Computed values

We ran DFT-PBEsol on SnZrSe4 [I-4] and found that its volume per atom is 30.4 Å³ per atom. We ran GFN1-xTB (tight binding) on zinc-blende gallium phosphide [F-43m] and found that its volume per atom is 22.6 Å³ per atom. In the lab, it shows a volume of 20.24 Å³/atom (diffraction). We ran MACE-MPA-0 (machine-learned potential) on rock-salt NbC [Fm-3m] (at 5 GPa) and found that its volume per atom is 11.2 Å³ per atom. Measurements on NbC (Fm-3m) at ambient pressure find a volume of 11.16 Å³/atom (diffraction). When antifluorite potassium sulfide is calculated with PET-MAD-S 1.6 (machine-learned potential), the volume per atom is 33.6 Å³ per atom. Experimentally, it has a volume of 33.65 Å³/atom (diffraction).